Computed values

## W (tungsten) (Im3̄m), under uniaxial strain of -0.75% in the [111] direction
SCAN+rVV10 results
V/N: 16 Å³/atom
lab value: unstrained W (Im-3m): volume 15.85 Å³/atom (diffraction)

## Sr₂Ti₂Bi₂OF₂ (I4/mmm)
r2SCAN+rVV10 results
heat of formation: -2.4 eV/atom

## C₁₀H₂₂MnN₄O₁₆P₄ (P1̄), external pressure of 5 GPa
r2SCAN+rVV10 results
remark: doubtful
average electron effective mass: 6.66 m₀

## Co2FeSi (Fm-3m), +1.5% uniaxial strain along [111]
MGGAC results
magnetization M: 1.5 μB/atom
lab value: unstrained Co2FeSi (full Heusler, Fm-3m): saturation moment per atom 1.48 μB

## rock-salt HgS (Fm-3m)
HSE12s results
theoretical band gap E_g: 0.0 eV
lab value: HgS (red HgS, P3121): band gap 2.1 eV

## C40 titanium disilicide
WC results
remark: doubtful: it includes the strain energy of another functional's geometry
heat of formation: -0.6 eV/atom
lab value: TiSi2 (Fddd): formation enthalpy -170 kJ/mol (give or take 0.029, by high-temperature calorimetry)

## CaNi₂Al (P4/mmm)
LDA results
heat of formation: -0.3 eV/atom

## Cd₂InVAs₄ (I4̄), biaxial ε_∥ = +1.5%, (001) plane
r2SCAN results
N(E) within ~0.2 eV of E_F: 0.083 states/eV per atom
elastic strain energy: 2.184 meV/atom
mean in-plane stress (negative in compression): 0.882 GPa